Calculated properties

the Bethe-Salpeter equation for an X-ray absorption spectrum (on r2SCAN's bands) run on Na2SiOS2 in Cmc2_1, #36 finished: BSE-calculated cross-section σ at the first peak of the sulfur K-edge NEXAFS spectrum = 0.20 Mb
Boltzmann equation in r2SCAN+rVV10, with Mg's mass set to 6.9 run on MgGeO3 ilmenite, temperature: 300, grain: 20, mass of: Mg, mass: 6.9 finished: wave-like tunneling fraction of the lattice thermal conductivity at room temperature from the Boltzmann transport equation in r2SCAN with the mass of one element altered = 1.95 %, four-phonon contribution to the total scattering rate of heat-carrying phonons at room temperature with one element's mass modified (BTE, r2SCAN) = 2.2 %, phonon mean free path at 50% cumulative lattice thermal conductivity at room temperature (BTE, r2SCAN, one element's mass changed) = 106.3 nm, BTE-calculated LTC along the a axis at room temperature using r2SCAN with one element assigned a different mass = 24.01 W m-1 K-1, b-direction κph at room temperature from the Peierls–Boltzmann equation at the r²SCAN level, with one element assigned a different atomic mass = 24.01 W m-1 K-1, lattice thermal conductivity along the c axis at room temperature (BTE, r2SCAN, one element's mass modified) = 18.81 W m-1 K-1
r2SCAN, for the best-conducting or the mean polarisation run on MnNi4 in I4/m (remark: above a zero of ε1 at 10.43 eV that is too damped to count) finished: lowest plasmon energy for the most conductive or the average polarisation = 11.54 eV
r2SCAN+U run on PbCu2O2 in C2/c, #15 finished: volume = 15.1 Å³ per atom [experiment: volume 15.08 Å³/atom (diffraction)]
HSEsol run on Mg2CdSe3 in Cmc21 finished: magnetic moment = 0.00 Bohr magnetons per atom
r2SCAN run on MgBe2Se3 in Cc finished: average electron effective mass = 0.39 m_0
r2SCAN+rVV10 run on MgCdTeSe in R3m finished: modulus of rigidity = 15 GPa, Young's modulus (Y) = 40 GPa
r2SCAN+rVV10 run on δ-K3AlF6 finished: volume = 15.3 Å³ per atom
r2SCAN run on Mn3O2F4 in P4_2/mnm, #136 finished: magnetic moment = 0.00 Bohr magnetons per atom
r2SCANh run on K4NaNb5O15 in Pm, #6 finished: computed band gap = 3.26 eV
r2SCAN+rVV10 run on Ba3Bi5 in Fdd2, (012) surface finished: surface energy per unit area = 0.51 J/m^2
r2SCAN run on Ni3Al7 in Im-3m, #229 finished: calculated density = 4.22 g cm⁻³, energy relative to competing phases = 34 meV atom⁻¹, cohesion energy = 4.36 eV atom⁻¹, density of states at the Fermi energy = 0.26 per eV per atom
r2SCAN+U run on Cu2Ti3V(PO4)6 in P1, #1 finished: volume = 12.4 Å³ per atom
r2SCAN run on TiMo3 in Immm, #71 finished: RMS Fermi velocity vF,rms = 5.86 10⁵ m/s, plasma frequency for light polarized along a = 6.66 eV, Drude plasma frequency for E ∥ b = 6.22 eV, Drude plasma frequency for E ∥ c = 5.15 eV
r2SCAN run on NaCuZrSe3 in Pnma, #62 finished: computed band gap = 0.51 eV [experiment: optical gap 1.0 eV (at an unstated temperature, by diffuse reflectance, on a powder)]
r2SCAN with the coupling to phonons run on Hf2AlC MAX phase in P63/mmc finished: linear specific heat coefficient at the r2SCAN level = 3.17 mJ/(mol K²)